DFT results

Task: estimate the TASK result for Sb3InSe2S2Te2 in Cm (using the Sb3GaSe2S2Te2 cell parameters).
Answer: calculated smallest direct gap 0.971 eV

Task: estimate the B3PW91 result for SnMgP2O8 in C2/m.
Answer: calculated smallest direct gap 5.248 eV

Task: estimate the HLE17 result for ZnCdSSe in R3m ([0001] axis strained by -4.5%, remaining dimensions unchanged).
Answer: calculated smallest direct gap 1.758 eV
Measurements on Cd0.5Zn0.5S0.5Se0.5 (wurtzite, P63mc) find a band gap of 2.43 eV (film, 300 K, optical transmission).

Q: What does HSE06 give for zinc selenide in P6_3/mmc (remark: doubtful)?
A: The calculated smallest direct gap is 1.765 eV.
Measurements on ZnSe (F-43m) find a band gap of 2.7 eV (bulk).

Task: estimate the evGW0@PBEsol result for AlNaGeO4 in I-4 (using the NaGaGeO4 cell parameters).
Answer: calculated smallest direct gap 7.521 eV

Q: What does HSE06 give for CdPb4STe4 in R-3m ((0001) biaxial strain, ε = -1.6%)?
A: The calculated smallest direct gap is 1.137 eV, the energy relative to the unstrained cell is 3.577 meV/atom and the mean in-plane stress, positive in tension is -1.156 GPa.

Q: What does vdW-DF2 give for Sr2GeSe4 in P21/m?
A: The calculated smallest direct gap is 0.903 eV.
As measured, Sr2GeSe4 (Ama2) has a band gap of 2.0 eV (optical).

Task: estimate the WC result for ordered Ga0.75Al0.25Sb in P-4m2.
Answer: calculated smallest direct gap 0.232 eV

Q: What does HSE03 give for Ga3In2P3As2 in R3m ((11-20) biaxial strain, ε = +1%)?
A: The calculated smallest direct gap is 0.593 eV, the energy relative to the unstrained cell is 2.239 meV/atom and the mean in-plane stress, positive in tension is 1.502 GPa.

Q: What does HSEsol give for Hg2Zn2STe3 in Pm (at 4 GPa)?
A: The calculated smallest direct gap is 0.185 eV.

Task: estimate the HISS result for ordered In0.25Al0.75Sb in P3m1.
Answer: calculated smallest direct gap 1.508 eV

Task: estimate the HISS result for GaIn2AsPSb in Cm (under +1.12% shear between [100] and [010]).
Answer: calculated smallest direct gap 0.883 eV, energy relative to the unstrained cell 0.327 meV/atom and shear stress 0.328 GPa

Q: What does GLLB-SC give for tin(II) bromide in C2/m (P = 6 GPa)?
A: The calculated smallest direct gap is 2.409 eV.
When SnBr2 (Pnma) at ambient pressure is measured, the band gap is 3.4 eV.

Q: What does HSE06 give for SnPb2CaTe4 in P2/m (+2.4% uniaxial strain parallel to [001])?
A: The calculated smallest direct gap is 0.905 eV, the energy relative to the unstrained cell is 2.886 meV/atom and the uniaxial stress, positive in tension is 1.160 GPa.

Q: What does HSE06 give for Ba2AuP in R-3m?
A: The calculated smallest direct gap is 1.203 eV.

Task: estimate the DD-r2SCANH result for ceria (CeO2) in Fm-3m (+1.5% biaxial strain in the (111) plane).
Answer: calculated smallest direct gap 3.362 eV
Measurements on unstrained CeO2 (cubic fluorite, Fm-3m) find a smallest direct gap of 3.27 eV (powder, UV-vis absorption).

Q: What does HSE06 give for Na2Pb2S3 in C2/m?
A: The calculated smallest direct gap is 2.134 eV.

Task: estimate the HISS result for Sr2CN2F2 in P-3m1 (-0.5% uniaxial strain along [1-100]).
Answer: calculated smallest direct gap 5.591 eV, energy relative to the unstrained cell 0.097 meV/atom and uniaxial stress, positive in tension -0.369 GPa

Task: estimate the r²SCAN result for ordered In0.2Al0.8Sb in I-4m2.
Answer: calculated smallest direct gap 1.362 eV

Q: What does HISS give for InAg2NaCl6 in R3 ((0001) biaxial strain, ε = -4.5%)?
A: The calculated smallest direct gap is 3.879 eV.

Task: estimate the HISS result for Pb3HgS2Se2 in Pmm2 (remark: doubtful).
Answer: calculated smallest direct gap 1.071 eV

Task: estimate the r²SCAN result for yttrium niobate in I4_1/amd.
Answer: calculated smallest direct gap 4.585 eV
In experiments on YNbO4 (C2/c), the optical gap is 4.3 eV (luminescence excitation spectrum).

Task: estimate the r²SCAN result for Cd2ZnSe3 in I-4m2 (at 1.5 GPa).
Answer: calculated smallest direct gap 1.249 eV
Experiment gives Cd2ZnSe3 (alloy, P63mc) at ambient pressure a band gap of 1.99 eV (295 K, photoluminescence).

Q: What does AM05 give for SnZn3TeSe3 in Pm?
A: The calculated smallest direct gap is 1.325 eV.